Computed values

TlBiF6 [R-3, no. 148] was studied in r2SCAN, where its conduction-band effective mass equals 0.70 m_0.

As measured, Mg2SiO4 (Imma) has a formation enthalpy of -2142 kJ/mol (β, 298 K, assessed from calorimetry and phase equilibria). Within HSE06, wadsleyite (Mg2SiO4) [Imma] is found to have a heat of formation of -2.9 eV per atom.

Within HSE06, Mo5Rh3Ni2 [Cm] (at 10 GPa) is found to have a mean atomic volume of 13 A^3/atom.

SnSSe [P6_3mc, no. 186] was studied in HSE06@PBE, where its calculated direct gap Eg,dir equals 1.732 eV.

Ga4Ca2Sr [Immm, no. 71] was studied in vdW-DF2, where its mean density of states in a window of roughly ±0.2 eV centred on EF equals 0.749 states/eV per atom.

Within GLLB-SC, hexagonal β-CuCNS is found to have a directional harmonic mean hole mass ⟨1/mh*⟩⁻¹ of 0.734 m_0.

Within r2SCAN, ordered TiSi0.5Ge0.5 [C2/m, no. 12] (biaxial ε∥ = -1%, (100) plane) is found to have a mean density of states in a window of roughly ±0.2 eV centred on EF of 0.517 states/eV per atom.

Within PBEsol, Al4AuCuSc6 [I4/mmm, no. 139] is found to have a heat of formation of -0.5 eV per atom.

In experiments on unstrained HgS (F-43m), the volume is 25.05 Å³/atom (diffraction). Within HSE06, β-HgS (uniaxial [111] strain of -3.6%) is found to have a mean atomic volume of 26 A^3/atom.

SnAsTe3 [P2_1/m, no. 11] was studied in GAM, where its mean density of states in a window of roughly ±0.2 eV centred on EF equals 0.448 states/eV per atom.

Within rev-vdW-DF2, Pt3SnS4Se4 [P3m1, no. 156] (at a pressure of 2 GPa) is found to have a mean atomic volume of 20 A^3/atom.

Within DD-RSH-CAM, C10H10Cl2HgN6O2 [P-1] (at 3 GPa) is found to have a calculated bandgap of 4.9 eV.

Within PBEsol, Cu7Si2 [P-3m1, no. 164] (at a pressure of 3 GPa) is found to have a mean atomic volume of 11 A^3/atom.

TaLa2LiO6 [P2_1/c, no. 14] was studied in MACE-MPA-0 (machine-learned potential), where its mean atomic volume equals 13 A^3/atom.

Within PET-MAD-S 1.6 (machine-learned potential), ordered Cd0.375Hg0.625Te [R3m, no. 160] is found to have a heat of formation of -0.4 eV per atom.

CaMgAg3AuIn2 [R-3m] was studied in rMS-RPBEl, where its mean density of states in a window of roughly ±0.4 eV centred on EF equals 0.305 states/eV per atom.

Within MACE-MPA-0 (machine-learned potential), B2 AlRu (biaxial ε∥ = +0.8%, (110) plane) is found to have a strain-induced change in total energy of 2.044 meV atom⁻¹ and a mean biaxial stress (tension positive) of 2.949 GPa.

Within r2SCAN+rVV10, Cu5Nb3Ti2 [P4/mmm, no. 123] is found to have a mean atomic volume of 14 A^3/atom.

Within HSE06, Ti2P2O9 [P2_1/c, no. 14] (uniaxial [010] strain of -0.8%) (remark: doubtful) is found to have a conduction-band effective mass of 5.23 m_0.

Within rVV10, C10HgMn2O10 [P-1, no. 2] (biaxial ε∥ = +4.5%, (010) plane) is found to have a calculated bandgap of 2.5 eV.

Within PET-OMat-S (machine-learned potential), CaNiSi2 [R-3m] is found to have a Voigt–Reuss–Hill shear modulus of 38.41 GPa, a VRH-averaged elastic modulus E of 99.36 GPa, a relative total energy (Cmcm phase taken as zero) of 29.46 meV atom⁻¹, a VRH Poisson's ratio of 0.293, a longitudinal acoustic velocity (polycrystalline average) of 5.994 km s⁻¹ and a polycrystalline transverse sound velocity of 3.241 km s⁻¹.

NbBiPb2O6 [R3, no. 146] was studied in HSE06+BSE, where its refractive index at λ = 589 nm from the Bethe–Salpeter equation equals 2.843.

Within r2SCAN+D3(BJ), C3H3BrN2O3 [P2_1/m, no. 11] (biaxial ε∥ = +0.5%, (001) plane) (remark: doubtful) is found to have a directional harmonic mean hole mass ⟨1/mh*⟩⁻¹ of 2.839 m_0.

Within LDA, W7Nb2 [P-3m1, no. 164] (remark: doubtful) is found to have a mean density of states in a window of roughly ±0.2 eV centred on EF of 0.413 states/eV per atom.

C4Se6 [P2_1/c, no. 14] was studied in r2SCAN+D3(BJ) (remark: doubtful: it includes the strain energy of another functional's geometry), where its heat of formation equals 0.6 eV per atom.

Within r2SCAN, Al3Mn3SiGe2 [Fmm2, no. 42] is found to have a calculated bandgap of 0.7 eV.

C2H7N3S2 [P-1, no. 2] was studied in rVV10 (remark: doubtful), where its directional harmonic mean hole mass ⟨1/mh*⟩⁻¹ equals 3.874 m_0.

Within PBEsol, TlScO2 [Ima2] is found to have a heat of formation of -2.4 eV per atom.

SnPb4STe4 [I4/mmm, no. 139] (uniaxial [001] strain of -1.6%) was studied in HSE06, where its calculated direct gap Eg,dir equals 0.628 eV.

Within LDA (VWN), Sn2C [Fm-3m, no. 225] is found to have a calculated bandgap of 0.0 eV.

ordered In0.75Ga0.25Te0.25Se0.75 [R3m, no. 160] (uniaxial [11-20] strain of -0.8%) was studied in PET-OMat-S+D3(BJ) (machine-learned potential), where its strain-induced change in total energy equals 0.306 meV atom⁻¹ and its stress along the uniaxial loading direction (positive for tension) equals -0.425 GPa.

CoIr2Zr [P4/mmm, no. 123] was studied in LDA (remark: doubtful: it includes the strain energy of another functional's geometry), where its heat of formation equals -0.6 eV per atom.